First-principles data

- SrHgIn₂Ge (space group #107): DFT (PBEsol) a 4.714 Å, cell length c 11.68 Å, crystallographic density Dx 7.556 g cm⁻³, mean nearest-neighbor separation 2.888 Å, shortest In–neighbor distance in the first coordination shell 2.837 Å, longest In bond length in the first coordination shell 2.885 Å
- Zr₆Zn₄InSn (space group #139): hybrid DFT (HSE06) calculated bandgap 0.00 eV
- Mn₂OSe (space group #156), under 1 GPa: MACE-MPA-0 (machine-learned potential) cell volume per atom 19.7 Å3/atom
- Sr₂CuO₃ (space group #71): optB88-vdW average DOS within approximately ±0.2 eV of the Fermi level 0.124 states/eV per atom
- ZrScV₁₀ (space group #12): DFT (PBEsol) (remark: without LO-TO splitting) highest-frequency Γ mode without LO–TO splitting 277 cm^-1
- MgLa₄Al (space group #123): hybrid DFT (HSE06) calculated bandgap 0.00 eV
- Au₂In₂Sb (space group #164): DFT (PBEsol) (remark: doubtful) average DOS within approximately ±0.2 eV of the Fermi level 0.387 states/eV per atom
- L10 PtMn, +2.25% (110) biaxial strain: DFT (PBEsol) average DOS within approximately ±0.4 eV of the Fermi level 0.625 states/eV per atom, frequency of the highest optical mode at Γ in the computed cell 220.3 cm^-1, largest single-site spin moment (m_max) 3.551 μB, E_strained − E_unstrained 12.35 meV per atom, ⟨σ∥⟩ (tension positive) 6.109 GPa [lab value: unstrained PtMn (P4/mmm): ordered moment 4.3 μB (powder, for Mn, 295 K, neutron diffraction)]